Measurements on SrTiO3 (perovskite, Pm-3m) find a density of 5.12 g/cm³ (from unit-cell volume).
Q: What does DFT (PBEsol) give for SrTiO3 in R3c?
A: The a-axis length is 5.513 Å, the c lattice constant is 13.48 Å, the density is 5.154 g/cm3 and the mean nearest-neighbour distance is 2.056 Å.

Task: estimate the DFT (r2SCAN) result for ScCr4C4 in I4/m, tetragonal (P = 6 GPa).
Answer: a-axis length 7.700 Å, c lattice constant 3.034 Å, density 5.557 g/cm3, mean nearest-neighbour distance 1.945 Å, shortest Cr–X distance (X in the first shell) 1.878 Å and maximum distance from Cr to its first-shell neighbors 1.938 Å

Task: estimate the hybrid DFT (HSE06) result for RbAlPH in P63mc.
Answer: a-axis length 3.965 Å, c lattice constant 12.78 Å, density 2.758 g/cm3 and mean nearest-neighbour distance 2.106 Å

Q: What does DFT (r2SCAN) give for Ba3FeRuO8 in R3m, rhombohedral?
A: The a-axis length is 5.730 Å, the c lattice constant is 21.94 Å, the density is 5.566 g/cm3 and the mean nearest-neighbour distance is 1.973 Å.

Q: What does DFT (r2SCAN) give for PdAgSb4 in P4/mmm, tetragonal?
A: The a-axis length is 4.742 Å, the c lattice constant is 6.764 Å, the density is 7.657 g/cm3 and the mean nearest-neighbour distance is 2.876 Å.

Task: estimate the DFT (PBEsol) result for In3AlSb4 in P2/m.
Answer: a-axis length 7.262 Å, cell length b 4.200 Å, c lattice constant 7.356 Å, density 6.733 g/cm3, mean nearest-neighbour distance 2.918 Å and conventional unit-cell parameter β 109.3 °

Q: What does DFT (r2SCAN) give for TiAu6Sn in C2/m, monoclinic?
A: The a-axis length is 9.107 Å, the cell length b is 4.182 Å, the c lattice constant is 8.433 Å, the density is 15.54 g/cm3, the mean nearest-neighbour distance is 2.859 Å and the conventional unit-cell parameter β is 116.2 °.

When BaSiO3 (P212121) is measured, a = 4.58, b = 5.611, c = 12.431 Å (XRD, on the paper's own axes). When unstrained BaSiO3 (P212121) is measured, the density is 4.4 g/cm³.
Task: estimate the DFT (r2SCAN) result for orthorhombic BaSiO3 (-3.6% biaxial strain parallel to (100)).
Answer: a-axis length 4.693 Å, cell length b 5.415 Å, c lattice constant 12.03 Å, density 4.638 g/cm3, mean nearest-neighbour distance 1.802 Å and shortest Si–X distance (X in the first shell) 1.592 Å

Task: estimate the r²SCAN+D3(BJ) result for BiSbP2Te6 in Cm, monoclinic.
Answer: a-axis length 14.58 Å, cell length b 4.105 Å, c lattice constant 10.42 Å, density 6.227 g/cm3, mean nearest-neighbour distance 2.747 Å and conventional unit-cell parameter β 97.80 °

Task: estimate the hybrid DFT (HSE06) result for Y4C3 in I-43d (at 3 GPa).
Answer: a-axis length 7.769 Å, density 5.548 g/cm3, mean nearest-neighbour distance 2.415 Å, shortest Y–X distance (X in the first shell) 2.415 Å, maximum distance from Y to its first-shell neighbors 2.415 Å and ΔV/V_0 -3.251 %

Q: What does DFT (r2SCAN) give for CdAlSbTe in R3m, rhombohedral?
A: The a-axis length is 4.465 Å, the c lattice constant is 22.27 Å, the density is 5.037 g/cm3 and the mean nearest-neighbour distance is 2.700 Å.

Task: estimate the DFT (r2SCAN) result for CuAlF5 in Immm, orthorhombic.
Answer: a-axis length 3.544 Å, cell length b 6.138 Å, c lattice constant 7.292 Å, density 3.884 g/cm3 and mean nearest-neighbour distance 1.800 Å

Task: estimate the hybrid DFT (HSE06) result for Cs2PbHgCl6 in Fm-3m, cubic (uniaxial strain ∥ [111]: -3.6%).
Answer: a-axis length 11.00 Å, density 4.433 g/cm3, mean nearest-neighbour distance 2.907 Å, shortest Cl–X distance (X in the first shell) 2.667 Å, maximum distance from Cl to its first-shell neighbors 2.832 Å and mean transverse strain ε_trans 1.356 %

Task: estimate the DFT (r2SCAN) result for Cr3Fe in Cmcm, orthorhombic (-1.6% biaxial strain parallel to (001)).
Answer: a-axis length 5.535 Å, cell length b 7.898 Å, c lattice constant 4.051 Å, density 7.945 g/cm3, mean nearest-neighbour distance 2.401 Å and shortest Fe–X distance (X in the first shell) 2.398 Å

Task: estimate the r²SCAN+D3(BJ) result for CH4P2O in P-421m, tetragonal (P = 3 GPa).
Answer: a-axis length 6.132 Å, c lattice constant 5.064 Å, density 1.639 g/cm3, mean nearest-neighbour distance 1.367 Å and mean distance d_avg of the 2 nearest atoms from the P site 1.401 Å

Q: What does DFT (PBEsol) give for MnAuZn6 in P4/mmm, tetragonal (nonmagnetic calculation)?
A: The a-axis length is 3.738 Å, the c lattice constant is 7.812 Å, the density is 9.799 g/cm3 and the mean nearest-neighbour distance is 2.627 Å.

As measured, SiSe2 (Ibam) has a density of 3.65 g/cm³.
Task: estimate the hybrid DFT (HSE06) result for SiSe2 in P21/c, monoclinic.
Answer: a-axis length 7.875 Å, cell length b 8.003 Å, c lattice constant 15.82 Å, density 3.797 g/cm3, mean nearest-neighbour distance 2.283 Å and conventional unit-cell parameter β 101.8 °

Task: estimate the DFT (r2SCAN) result for Sn2Ge3Se2Te3 in C2/m, monoclinic.
Answer: a-axis length 14.16 Å, cell length b 4.231 Å, c lattice constant 10.40 Å, density 6.043 g/cm3, mean nearest-neighbour distance 2.871 Å and conventional unit-cell parameter β 118.5 °

Task: estimate the DFT (r2SCAN) result for In2AlAs3 in I4/mmm, tetragonal.
Answer: a-axis length 3.927 Å, c lattice constant 16.72 Å, density 6.201 g/cm3 and mean nearest-neighbour distance 2.708 Å

Q: What does r²SCAN+rVV10 give for Bi2CF2 in P-3m1, trigonal?
A: The a-axis length is 3.762 Å, the c lattice constant is 6.791 Å, the density is 9.334 g/cm3 and the mean nearest-neighbour distance is 2.488 Å.

Task: estimate the DFT (r2SCAN) result for KInS2 in Pna21, orthorhombic (-1% biaxial strain parallel to (100)).
Answer: a-axis length 6.598 Å, cell length b 10.59 Å, c lattice constant 6.473 Å, density 3.203 g/cm3, mean nearest-neighbour distance 2.605 Å and shortest S–X distance (X in the first shell) 2.452 Å

Task: estimate the DFT (PBEsol) result for WRh2Co in Ama2, orthorhombic.
Answer: a-axis length 4.250 Å, cell length b 9.232 Å, c lattice constant 5.333 Å, density 14.24 g/cm3 and mean nearest-neighbour distance 2.586 Å

Measurements on unstrained Nb2O5 (M, I4/mmm) find a = 20.44 Å (single crystal, single-crystal X-ray diffraction) and a density of 4.4 g/cm³ (X-ray density).
Task: estimate the hybrid DFT (HSE06) result for M-Nb2O5 (uniaxial strain ∥ [110]: -1%).
Answer: a-axis length 20.30 Å, c lattice constant 3.797 Å, density 4.513 g/cm3, mean nearest-neighbour distance 1.845 Å, shortest O–X distance (X in the first shell) 1.754 Å and maximum distance from O to its first-shell neighbors 2.013 Å

In experiments on Ar (fcc, Fm-3m) at ambient pressure, a = 5.31 Å (lower-temperature entry of two) and the density is 1.77 g/cm³.
Q: What does HSE06+D3 give for face-centered cubic Ar (P = 4.5 GPa)?
A: The a-axis length is 4.738 Å, the density is 2.494 g/cm3, the mean nearest-neighbour distance is 3.350 Å, the shortest Ar–X distance (X in the first shell) is 3.350 Å, the maximum distance from Ar to its first-shell neighbors is 3.350 Å and the ΔV/V_0 is -37.65 %.

Task: estimate the DFT (r2SCAN) result for Ag8Pb in I4/mmm, tetragonal.
Answer: a-axis length 8.910 Å, c lattice constant 4.184 Å, density 10.70 g/cm3 and mean nearest-neighbour distance 2.874 Å

Q: What does rVV10 give for C12H8AuN5O3 in C2?
A: The a-axis length is 26.26 Å, the cell length b is 6.992 Å, the c lattice constant is 3.590 Å, the density is 2.361 g/cm3, the mean nearest-neighbour distance is 1.198 Å and the conventional unit-cell parameter β is 94.40 °.

Q: What does DFT (r2SCAN) give for Na2Zn2GeSn in P-6m2, hexagonal?
A: The a-axis length is 4.550 Å, the c lattice constant is 6.985 Å, the density is 4.882 g/cm3 and the mean nearest-neighbour distance is 2.787 Å.

Task: estimate the DFT (PBEsol) result for Sr2UCu2S5 in C2/m, monoclinic (uniaxial strain ∥ [001]: +3%).
Answer: a-axis length 12.81 Å, cell length b 3.882 Å, c lattice constant 9.440 Å, density 5.550 g/cm3, mean nearest-neighbour distance 2.465 Å and shortest U–X distance (X in the first shell) 2.650 Å

Task: estimate the DFT (r2SCAN) result for Rh4CuAl3 in Pmmm, orthorhombic (P = 3 GPa).
Answer: a-axis length 2.957 Å, cell length b 4.175 Å, c lattice constant 8.351 Å, density 8.955 g/cm3, mean nearest-neighbour distance 2.532 Å and shortest Rh–X distance (X in the first shell) 2.520 Å

Measurements on Fe3B (phase not stated) find a density of 7.383 g/cm³ (X-ray).
Task: estimate the DFT (PBEsol) result for Fe3B in I-42m, tetragonal.
Answer: a-axis length 8.429 Å, c lattice constant 4.144 Å, density 8.046 g/cm3, mean nearest-neighbour distance 2.110 Å, shortest B–X distance (X in the first shell) 2.093 Å and maximum distance from B to its first-shell neighbors 2.146 Å

Q: What does r²SCAN+rVV10 give for HfSnPt2Se8 in P2/m, monoclinic (-1.5% biaxial strain parallel to (001))?
A: The a-axis length is 6.294 Å, the cell length b is 3.706 Å, the c lattice constant is 12.09 Å, the density is 7.766 g/cm3, the mean nearest-neighbour distance is 2.551 Å and the shortest Sn–X distance (X in the first shell) is 2.630 Å.

Task: estimate the HSE06+D3 result for C4H12Br4CuN2 in C2/c.
Answer: a-axis length 11.14 Å, cell length b 6.846 Å, c lattice constant 15.79 Å, density 2.735 g/cm3, mean nearest-neighbour distance 1.358 Å and conventional unit-cell parameter β 108.2 °